DFT results

[DFT-r2SCAN] Al2InP3 [#182]: volume = 18 Å^3/atom
[SevenNet-l3i5 (machine-learned potential)] RbAg2Cl3 [Immm]: volume = 28 Å^3/atom
[MACE-MPA-0 (machine-learned potential)] NbAgRu [#194]: volume = 16 Å^3/atom
[optPBE-vdW] Mg3Ca [#139]: volume = 27 Å^3/atom
[r2SCAN+D4] In2NP [P3m1]: volume = 20 Å^3/atom
[DFT-HSE06] BaSrCu3O5 [Amm2]: volume = 14 Å^3/atom
[PET-MAD-S 1.6 (machine-learned potential)] wurtzite zinc telluride, under biaxial strain of +1.5% in the (10-10) plane: volume = 29 Å^3/atom [measured: unstrained ZnTe (P63mc): volume 27.59 Å³/atom (diffraction)]
[DFT-PBEsol] CaNi2As2 [#139]: volume = 16 Å^3/atom
[DFT-r2SCAN] Ca2YLuCo4Ge4 [#12]: volume = 18 Å^3/atom
[BLYP] Cd3Hg2Se5 [#119]: volume = 32 Å^3/atom
[DFT-r2SCAN] PbTiO3 [P21/m], -3% biaxial strain in the (100) plane: volume = 15 Å^3/atom [measured: unstrained PbTiO3 (P4mm): volume 12.68 Å³/atom (298 K, diffraction)]
[DFT-PBEsol] BaSrLaNbO6 [Cm]: volume = 15 Å^3/atom
[PET-OMat-S (machine-learned potential)] SrLaAuSTe2 [#63], under biaxial strain of -1.6% in the (001) plane: volume = 29 Å^3/atom
[DFT-r2SCAN] Sr2ZnAsBi [#11]: volume = 32 Å^3/atom
[rVV10] α-Bi2SeO5 [#39], under biaxial strain of +1.5% in the (001) plane: volume = 17 Å^3/atom [measured: unstrained Bi2SeO5 (Aem2): volume 15.91 Å³/atom (293 K, diffraction)]
[PBEsol+D3] Li2GeSSe2 [Cmc21]: volume = 22 Å^3/atom